RbCdBiI6 (space group P312), at 1.5 GPa by DFT (PBEsol) => volume per atom 41 Å^3/atom
trigonal Ir₂Ni (space group No. 164) by DFT (r2SCAN) => lowest Γ-point phonon frequency excluding acoustic modes (imaginary reported as negative) 95.76 1/cm
tetragonal Au₂NiGa (space group No. 123), constrained to the Ir₂NiGa lattice by OFR2 => electronic DOS in a window of about ±0.2 eV centered on the Fermi energy 0.363 states/eV per atom, mean carrier speed at the Fermi energy 5.834 10⁵ m/s, largest atomic spin magnetic moment 0.000 μ_B
CdHg3Te4 (space group I-42m) by DFT (PBEsol) => incompressibility 42 GPa
CuNbAl2 (space group P4/mmm) by MS1 => volume per atom 15 Å^3/atom
monoclinic CoGeSi (space group No. 11) by PBEsol+DMFT => largest persistent d-electron local moment in the paramagnet 0.041 μ_B, maximum instantaneous local moment of a d shell 1.307 μ_B, quasiparticle mass enhancement 1/Z 1.165
monoclinic GeSiCSn (space group No. 9), at a pressure of 10 GPa by PET-MAD-S 1.6+D3(BJ) (machine-learned potential) => volume per atom 16 Å^3/atom
La2NiSi3 (space group Pmm2) by DFT (LDA) => calculated energy gap 0.0 eV
SnSi3 (space group Pmmn), -1.5% biaxial strain in the (010) plane by hybrid DFT (HSE06) => first-shell Sn bond distance (max.) 2.591 Å, strain component in the direction normal to (010) 0.836 %
tetragonal Ga₂Se₂Te (space group No. 109) by DFT (r2SCAN) => unit-cell edge length a 7.342 Å, unit-cell parameter c 10.82 Å, crystal density 4.838 g/cm³, mean NN distance 2.453 Å, shortest center-to-vertex distance in the Te coordination polyhedron 2.569 Å, first-shell Te bond distance (max.) 2.569 Å; vs experiment: a = 7.261, c = 10.72 Å (diffraction)
hexagonal Ti₂GeN (space group No. 194) by DFT (r2SCAN) => electronic DOS in a window of about ±0.2 eV centered on the Fermi energy 0.501 states/eV per atom
tetragonal LaRh₂B₂O (space group No. 139) by hybrid DFT (HSE06) (remark: without LO-TO splitting) => top zone-centre optical mode 636 1/cm
orthorhombic Mg₂CdZnO₄ (space group No. 38) by DFT (r2SCAN) => effective mass of electrons 0.27 m_e
rhombohedral Ag₂Si (space group No. 166) by DFT (PBEsol) => ρ0λ within the basal plane 12.99 10⁻¹⁶ Ω m², (ρλ)_c 20.40 10⁻¹⁶ Ω m², νH 0.365, polycrystalline longitudinal sound velocity 4.340 km/s, vt (polycrystal) 2.002 km/s, elastic Debye temperature θD 262.4 K
monoclinic SrCa₄CdSe₆ (space group No. 12), under biaxial strain of -2.4% in the (010) plane by mBEEF => volume per atom 26 Å^3/atom
tetragonal CuGaCl₄ (space group No. 82) by r2SCAN+D4+SOC (remark: doubtful: it relaxed to a cell whose proportions differ from the given one's by over 8%) => volume per atom 24 Å^3/atom; vs experiment: CuGaCl4 (P-42c): volume 24.90 Å³/atom (288 K, diffraction)
tetragonal TiPdNiAu (space group No. 119) by DFT (r2SCAN) => electronic DOS in a window of about ±0.2 eV centered on the Fermi energy 0.379 states/eV per atom, mean carrier speed at the Fermi energy 4.667 10⁵ m/s, ħω_p (directional average) 4.133 eV, intraband plasma frequency ωp (E ∥ ab) 3.969 eV, bare c-axis plasma frequency ωp,c 4.445 eV, direction-averaged ρλ 14.99 10⁻¹⁶ Ω m²
orthorhombic SrLuCuSe₂S (space group No. 36) by WC => directional harmonic mean hole mass ⟨1/mh*⟩⁻¹ 0.475 m_e
tetragonal Hf₂MnRh (space group No. 123) by DFT (LDA) (remark: doubtful: it includes the strain energy of another functional's geometry) => E_form -0.6 eV atom⁻¹
AgZn2BO4 (space group I-42m) by hybrid DFT (HSE06) => calculated smallest valence-to-conduction band gap at the same k-point 3.066 eV, directional harmonic mean hole mass ⟨1/mh*⟩⁻¹ 1.328 m_e
rhombohedral In₂Au₃As₅ (space group No. 160), constrained to the In₂Au₃Sb₅ lattice by DFT (PBEsol) => electronic DOS in a window of about ±0.2 eV centered on the Fermi energy 0.680 states/eV per atom
orthorhombic CdBiP (space group No. 24) by WC => electronic DOS in a window of about ±0.2 eV centered on the Fermi energy 0.042 states/eV per atom
monoclinic Ba₂Er₂O₅ (space group No. 12), ε_biax = +2.25% in the (010) plane, all other strains zero by r2SCANh => magnetic moment 0.7 μB per atom
Zn2HgO3 (space group R-3m) by DFT (LDA) (remark: doubtful: it includes the strain energy of another functional's geometry) => E_form -1.2 eV atom⁻¹